First-principles data

cubic LaGaO3 (Pm-3m) / DFT-HSE06 / computed min. direct gap: 5.00 eV / density ρ: 7.34 g cm⁻³ / signed distance to the hull of all other phases (positive above): 65 meV per atom; vs experiment: LaGaO3 (orthorhombic perovskite, Pnma): band gap 4.4 eV; LaGaO3 (perovskite, Pnma): density 7.208 g/cm³ (from unit-cell volume)
AlSiTe (P-3m1) / DFT-HSE06 / computed min. direct gap: 2.17 eV
rhombohedral La2NiMnO6 / DFT-HSE06 / computed min. direct gap: 3.31 eV
tetragonal MgNi2O4 (I41/amd) / r2SCAN+U / computed min. direct gap: 0.65 eV
triclinic NiInF6 (P-1) / DFT-r2SCAN / computed min. direct gap: 0.84 eV
monoclinic AsS2 (C2/m) / DFT-HSE06 / computed min. direct gap: 1.97 eV
tetragonal CuZn2AlTe4 (I-42m) / DFT-HSE06 / computed min. direct gap: 2.26 eV
Cs3SnTe3 (C2/c) / DFT-HSE06 / computed min. direct gap: 1.87 eV
β-NaFeO2-type MgSnN2 / DFT-HSE06 / computed min. direct gap: 2.32 eV / density ρ: 5.13 g cm⁻³ / signed distance to the hull of all other phases (positive above): -35 meV per atom; vs experiment: MgSnN2 (alloy, Fm-3m): band gap 2.3 eV
fergusonite LuTaO4 (C2/c) / DFT-HSE06 / computed min. direct gap: 5.90 eV
orthorhombic BaZn2O3 (Immm) / HSEsol / computed min. direct gap: 3.74 eV / computed band gap including spin-orbit coupling: 3.19 eV / density ρ: 6.80 g cm⁻³ / signed distance to the hull of all other phases (positive above): 24 meV per atom
triclinic Ga3AlO6 (P-1) / DFT-HSE06 / computed min. direct gap: 4.66 eV; vs experiment: Al0.5Ga1.5O3 (alloy, monoclinic beta, C2/m): band gap 5.15 eV (film, XPS energy loss onset)
β-TaON / DFT-HSE06 / computed min. direct gap: 3.36 eV / computed band gap including spin-orbit coupling: 3.12 eV; vs experiment: smallest direct gap 2.67 eV (powder, optical), band gap 2.37 eV (powder, optical)
AgZn2GaSe4 (I-42m) / DFT-HSE06 / computed min. direct gap: 1.89 eV
CuCd2AlSe2S2 (Cm) / DFT-HSE06 / computed min. direct gap: 1.54 eV
orthorhombic BaMg2O3 (Immm) / DFT-HSE06 / computed min. direct gap: 4.93 eV / computed band gap including spin-orbit coupling: 4.70 eV / density ρ: 4.92 g cm⁻³ / signed distance to the hull of all other phases (positive above): 47 meV per atom